{"compound": "Pb₅Sr₃", "space_group": "Cmcm", "system": "no spin", "method": "DFT-PBE", "formation energy [eV/atom]": -0.45}
{"compound": "FeTlO₂", "space_group": "Ima2", "method": "r²SCAN+U", "lead of parallel spins over the best other order [meV per magnetic atom]": -304.1}
{"compound": "Os₃ReSi₃As", "space_group": "R3", "method": "r²SCAN+rVV10", "shear modulus [GPa]": 75, "Young's modulus [GPa]": 202}
{"compound": "Ta₅C₄S", "space_group": "R3̄m", "method": "r²SCAN+rVV10", "density [g/cm³]": 12.98, "cohesive energy [eV/atom]": 8.36, "states at Fermi level [per eV per atom]": 0.37}
{"compound": "GaGd₃O₆", "space_group": "Cmc2₁", "method": "DFT-HSE06", "largest atomic moment [μB]": 6.87, "magnetisation [T]": 0.00, "lead of parallel spins over the best other order [meV per magnetic atom]": -2}
{"compound": "layered lithium cobalt dioxide", "method": "r²SCAN+U+rVV10", "formation energy [eV/atom]": -1.69, "experimental value": "formation enthalpy = -679.6 kJ/mol (powder, 300 K)"}
{"compound": "CuLa₂CsSe₆", "space_group": "C2/c", "method": "DFT-r2SCAN", "volume [Å³/atom]": 30.4}
{"compound": "TlCuMnF6", "space_group": "C2/c", "method": "DFT-r2SCAN", "density [g/cm³]": 5.29, "energy above competing phases [meV/atom]": 22, "cohesive energy [eV/atom]": 3.94}
{"compound": "SrTl₃Br₅", "space_group": "P2₁2₁2₁", "method": "r²SCAN+rVV10", "volume [Å³/atom]": 32.6}
{"compound": "Sr₄OI₆", "space_group": "P6₃mc", "method": "r²SCAN+rVV10", "volume [Å³/atom]": 34.8, "experimental value": "volume = 35.77 Å³/atom (150 K, diffraction)"}
{"compound": "MgNiRuGe", "space_group": "F-43m", "method": "DFT-r2SCAN", "net magnetic moment [μB/atom]": 0.00}
{"compound": "In₃Pd₄Tb", "space_group": "P4/mmm", "method": "DFT-PBE", "density [g/cm³]": 10.17, "states at Fermi level [per eV per atom]": 0.46}